Computed values

At the HSE06@PBE level, NaZnAs (P4/nmm) shows a calculated band gap of 1.2 eV. According to PBE, NbMo2 (P-3m1) has a calculated band gap of 0.0 eV. According to PBE+D3(BJ), alpha-MgCl2 (R-3m) has a calculated band gap of 5.6 eV. In the lab, it shows a band gap of 7.5 eV (estimated from Cl K X-ray emission and absorption spectra). According to r2SCAN, the (010) ZrPtSi2 surface (Pmn21) (11.5 Å film) has a calculated band gap of 0.0 eV. According to PBE+U, CuAg3O2 (R-3m) (remark: doubtful: the gap is so narrow that the bands may be crossed or inverted) has a calculated band gap of 0.1 eV. At the PBE level, the (11-20) PbSiC2 surface (P3m1) (3.4 Å film) shows a calculated band gap of 0.6 eV. According to PBE, ordered HgTe0.5Se0.5 (P-4m2) has a calculated band gap of 0.0 eV. At the r2SCAN level, the (001) IrSi surface (P213) (9.5 Å film) shows a calculated band gap of 0.0 eV. At the PBEsol level, RbGaSeTe (Fmmm) shows a calculated band gap of 1.1 eV. At the PBEsol level, CoMnN2 (R3m) shows a calculated band gap of 0.0 eV. At the HSE06 level, ordered Cd0.5Zn0.5S0.5Se0.5 (R3m) shows a calculated band gap of 2.3 eV. Measurements on Cd0.5Zn0.5S0.5Se0.5 (wurtzite, P63mc) find a band gap of 2.45 eV (film, 300 K, optical transmission). At the r2SCAN level, CuNiSeS (P3m1) shows a calculated band gap of 0.0 eV. At the PBEsol level, NiPdPt2Co4O8 (C2/m) shows a calculated band gap of 0.0 eV. At the HSE06@PBE level, K2PdC2 (P-3m1) shows a calculated band gap of 2.4 eV. In experiments on K2PdC2 (P-3m1), the optical gap is 2.55 eV (at the absorption edge's inflection point, at an unstated temperature, by diffuse reflectance, on a powder). According to PBE, ZrVTe3S5 (P1) has a calculated band gap of 0.0 eV. At the PBEsol level, w-BN shows a calculated band gap of 4.9 eV. Experiment gives BN (phase not stated) a band gap of 6.0 eV (indirect). According to HSE06@PBE, AlBNAs (R3m) has a calculated band gap of 1.0 eV. According to HSE06@PBE, the (001) InGaAlN3 surface (P21) (4.9 Å film) has a calculated band gap of 2.5 eV. At the PBE+D3 level, the (10-10) MgGeN2 surface (R-3m) (4.3 Å film) shows a calculated band gap of 0.0 eV. Measurements on MgGeN2 (Pna21) find a band gap of 4.28 eV (film, optical transmittance). According to LDA, K2Ag4S3 (C2/m) has a calculated band gap of 0.0 eV. According to HSEsol, GeSi5 (Imm2) has a calculated band gap of 1.1 eV. At the HSE06@PBE level, a 2D form of BiSbSTe2 (R3m) (2 layers) shows a calculated band gap of 0.8 eV. According to PBEsol+D3(BJ), LiH (Fm-3m) has a calculated band gap of 2.7 eV. According to HSE06@PBE, tetragonal SrZrO3 (I4/mcm) has a calculated band gap of 5.5 eV. At the PBE0@PBE level, a sheet of W2S3Se (C2/m) (1 layer) shows a calculated band gap of 3.1 eV. At the r2SCAN level, the (110) surface of Ru2Cu3Al5 (C2/m) (15.9 Å film) shows a calculated band gap of 0.0 eV. At the r2SCAN+D3(BJ)-ATM+SOC level, a 2D form of CdI2-type TiTe2 (3 layers) shows a calculated band gap of 0.0 eV. Measurements on bulk TiTe2 (P-3m1) find a band gap of 0 eV (metallic, no gap). At the PBEsol level, the (100) InCl surface (Cmcm) (4.3 Å film) shows a calculated band gap of 2.3 eV. At the r2SCAN level, the (11-20) surface of CdHgSeTe (R3m) (4.5 Å film) shows a calculated band gap of 1.8 eV. According to HSE06@PBE, Al2B3N5 (C2) has a calculated band gap of 4.6 eV. According to PBE+D3(BJ), ScInSe3 (P3m1) has a calculated band gap of 1.0 eV. According to vdW-DF, the (11-20) ScInO3 surface (R3c) (8.1 Å film) has a calculated band gap of 2.1 eV.